Computed values

compound; functional; calculated density [g/cc]; average nearest-neighbor distance [Å]; lattice parameter a [Å]; unit-cell parameter c [Å]; N-site bond length averaged over the 11 nearest neighbours [Å]; measured
β-Li3N; r²SCAN; 1.714; 2.046; 3.524; 6.276; 2.185; "a = 3.552, c = 6.31 Å (experimental value quoted from Beister et al. 1988); Li3N (phase not stated): density 1.27 g/cm³ (hexagonal)"